With r²SCAN+D3(BJ), we obtain for laitakarite (Bi4Se3) (uniaxially strained by -1.2% along [0001]) a cell volume per atom of 30.5 Å³ per atom. In the lab, unstrained Bi4Se3 (R-3m) shows a volume of 30.08 Å³/atom (diffraction).

Calculations on RhCo2CuAl4 (R-3m) with DFT-r2SCAN yield a cell volume per atom of 12.2 Å³ per atom.

Calculations on C4H4N8O2 (P21/c) (at 6 GPa) with rVV10 yield a cell volume per atom of 8.3 Å³ per atom. When C4H4N8O2 (P21/c) at ambient pressure is measured, the volume is 10.03 Å³/atom (153 K, diffraction).

Calculations on NbO6VZn (Cm) (uniaxially strained by -1% along [100]) with PET-OMat-S (machine-learned potential) yield a cell volume per atom of 12.2 Å³ per atom.

With DFT-PBEsol, we obtain for Ta5Ag3 (C2/m) (+1.6% biaxial strain in the (010) plane) a cell volume per atom of 17.6 Å³ per atom.

Calculations on BBa2BrO3 (P321) with vdW-DF3-opt2 yield a cell volume per atom of 24.6 Å³ per atom.

With r²SCAN+D3(BJ), we obtain for C24H12Cl4N4O2S8 (P-1) (at p = 2 GPa) a cell volume per atom of 11.5 Å³ per atom. Experimentally, C24H12Cl4N4O2S8 (P-1) at ambient pressure has a volume of 13.26 Å³/atom (293 K, diffraction).

With DFT-PBEsol, we obtain for Fe11Si (Cmmm) (ferromagnetically ordered) a cell volume per atom of 10.8 Å³ per atom.

With PET-OMat-S (machine-learned potential), we obtain for hexagonal Lu2O3 a cell volume per atom of 12.7 Å³ per atom. In the lab, Lu2O3 (I213) shows a volume of 14.02 Å³/atom (diffraction).

With DFT-r2SCAN, we obtain for TaTi3C2Al2 (Pmm2) a cell volume per atom of 14.8 Å³ per atom.

Calculations on IrSbZr (P-62m) with DFT-PBEsol yield a cell volume per atom of 19.2 Å³ per atom.

With DFT-PBEsol, we obtain for GeN2Zn (R3m) a cell volume per atom of 11.5 Å³ per atom. Experiment gives GeN2Zn (Pna21) a volume of 11.40 Å³/atom (diffraction).

With DFT-r2SCAN, we obtain for CoCuIrW (F-43m) (at p = 6 GPa) a cell volume per atom of 13.1 Å³ per atom.

With DFT-PBEsol, we obtain for BaPdZn3 (Pm-3m) (at 4 GPa) a cell volume per atom of 21.6 Å³ per atom.

With mBEEF, we obtain for La2MgMoO6 (R-3) a cell volume per atom of 12.6 Å³ per atom.

Calculations on elpasolite Cl6Cs2NaSm with MACE-MPA-0 (machine-learned potential) yield a cell volume per atom of 33.4 Å³ per atom.